Simulation summary

ScBiAl2O6 (R3), +0.8% uniaxial strain along [1-100] by DFT (PBE) → unit-cell edge length a 5.300 angstrom, unit cell dimension c 13.35 angstrom, density ρ 6.230 g/cm3, average nearest-neighbor distance ⟨dNN⟩ 1.972 angstrom, shortest O–X distance (X in the first shell) 1.883 angstrom, longest O bond length in the first coordination shell 2.353 angstrom
Ag3In3Pb2 intermetallic (No. 25), under 4 GPa by LAK → mean atomic volume 25 A^3/atom
scandium yttrium aluminum nitride (ScYAl2N4) (No. 10) by DFT (PBEsol) (remark: doubtful) → electron effective mass 0.34 m_e
Pt2TiCu9 intermetallic (No. 123) by MACE-MPA-0 (machine-learned potential) → c44 87.02 GPa
molybdenum platinum silicide (MoPtSi) (No. 216) by r2SCAN meta-GGA → mean atomic volume 17 A^3/atom
Sr3SiS (No. 156), under 1 GPa by PET-OMAD-S (machine-learned potential) → mean atomic volume 31 A^3/atom
CaRh2 (Fd-3m), at 7.5 GPa by PET-OMat-S (machine-learned potential) (remark: without LO-TO splitting) → maximum zone-center phonon frequency (no LO-TO splitting) 286 cm^-1
magnesium monoxide (No. 223), -3% (001) biaxial strain by DFT (PBE) → static dielectric constant ε0 5; vs measured: unstrained MgO (phase not stated): static permittivity = 9.9 (77 K, microwave)
magnesium zinc oxide (Mg3Zn2O5) (No. 139), under 20 GPa by DFT (PBE) → unit-cell edge length a 2.928 angstrom, unit cell dimension c 20.71 angstrom, density ρ 5.306 g/cm3, average nearest-neighbor distance ⟨dNN⟩ 2.052 angstrom, shortest Zn–X distance (X in the first shell) 2.070 angstrom, longest Zn bond length in the first coordination shell 2.110 angstrom
GeSi7C8 (No. 156), uniaxial ε_[0001] = +1.5%, ε⊥ = 0 by DFT (PBE) → calculated lowest direct bandgap 3.294 eV
PbAlSiH (No. 156), at the lattice parameters of BaAlSiH by HSEsol → calculated VBM–CBM gap 0.0 eV
scandium indium nitride (ScInN2) (No. 6) by MS2 (remark: doubtful: it includes the strain energy of another functional's geometry) → formation energy from the elements -0.9 eV atom⁻¹
K2SnCSiO7 (P21/m) by DFT (PBE) → electron effective mass 0.68 m_e
HfGeSi4N8 (No. 6) by DFT (PBE) → electron effective mass 0.51 m_e
δ-zirconium(II) hydride (No. 225) by DFT (PBE) → mean atomic volume 9 A^3/atom; vs measured: ZrH2 (I4/mmm): volume = 9.25 Å³/atom (diffraction)
In2GaSeS3 (No. 156) by PBE+D3(BJ) → formation energy from the elements -0.5 eV atom⁻¹